Crystal	Space group	Functional	Remark	Energy of formation [eV per atom]	observed
Rh2S3	Pbcn	DFT-LDA	-	-0.65	formation enthalpy -243 kJ/mol (orthorhombic, 298 K)
defect chalcopyrite HgGa2Se4	I-4	optB86b-vdW	-	-0.47	-
YbAgGe	P-62m	rev-vdW-DF2	-	-0.53	-
Na2Ti2Sb2O	I4/mmm	HSE06+D3	-	-1.23	-
SmBiW2O9	Pnma	r²SCANh	-	-2.48	-
tetragonal perovskite BaTiO3	-	LAK	-	-3.40	formation enthalpy -397.6 kcal/mol, or -3.448 eV/atom (298 K)
rock salt ThC	-	PET-MAD (a learned potential that was trained on r²SCAN), at its own relaxed structure and not DFT's	-	-0.48	formation enthalpy -29.6 kcal/mol (298.15 K, combustion calorimetry)
Li2B4O7	I41cd	vdW-DF-cx	-	-2.49	formation enthalpy -3377 kJ/mol (tetragonal)
1T-GeI2	-	DFT-LDA	-	-0.32	formation enthalpy -88.002 kJ/mol (298 K)
thortveitite-type Mn2P2O7	-	revPBE+D3	D3 may have made this false	-1.97	-
LuNiC2	Amm2	HSE06+D3	-	-0.41	-
C14 TaMn2	-	r²SCAN, corrected for spin-orbit coupling	-	-0.10	formation enthalpy -43 kJ/mol (give or take 0.026, by direct synthesis calorimetry)
Nb2SnC MAX phase	P63/mmc	LAK	-	-0.39	-
CoF2	P4_2/mnm	GGA-PBEsol	-	-1.63	formation enthalpy -2.391 eV/atom (single crystal, 298 K)
K3SbS4	Cmc2_1	BEEF-vdW	-	-0.96	-
rock salt LiBr	Fm-3m	BEEF-vdW	-	-1.58	formation enthalpy -83.9 kcal/mol (NaCl type, 298 K)
K3CdB5O10	P2_1/c	PBE0	it relaxed far from the starting structure	-2.33	-
perovskite LaRhO3	-	GGA-PBE	-	-2.12	-
orthorhombic SrBi2Nb2O9	-	MS2	-	-2.34	-
Ba4Ru3O10	Cmce	GGA-PBE	-	-1.92	-
Ag7AsS6	P213	GGA-PBE	-	-0.07	formation enthalpy -201 kJ/mol, or -0.149 eV per atom (by electromotive force measurements)
α-TiPt	-	r²SCAN+D4	-	-0.99	-
α-Al2O3	-	GGA-PBE	-	-2.98	formation enthalpy -1675 kJ/mol (298.15 K)
Li2In2SiSe6	Cc	GGA-PBE	-	-0.76	-
Fe7C3	Pnma	r²SCAN+rVV10	-	0.16	-
RhGe	Pnma	r²SCAN+rVV10	-	-0.57	formation enthalpy -113.8 kJ/mol, or -0.5897 eV/atom (direct synthesis calorimetry)
AlB2-type TiB2	-	GGA-PBEsol	-	-1.12	formation enthalpy -77.4 kcal/mol (298 K, oxygen bomb calorimetry)
spinel Er2CdS4	-	RPBE	-	-1.65	-
CuHg(SeO3)2	P21/c	r²SCAN0	-	-0.78	-
A15 Cr3Ga	-	PBE0	-	-0.08	formation enthalpy -47.2 kJ/mol (powder, 298 K, direct synthesis calorimetry)
α-ThSi2-type LaSi2	-	GGA-PBEsol	-	-0.73	formation enthalpy -44.4 kcal/mol (298 K)
TiMn2 Laves phase	-	AM05	-	-0.32	formation enthalpy -87 kJ/mol (give or take 0.023, at 298 K, by drop calorimetry)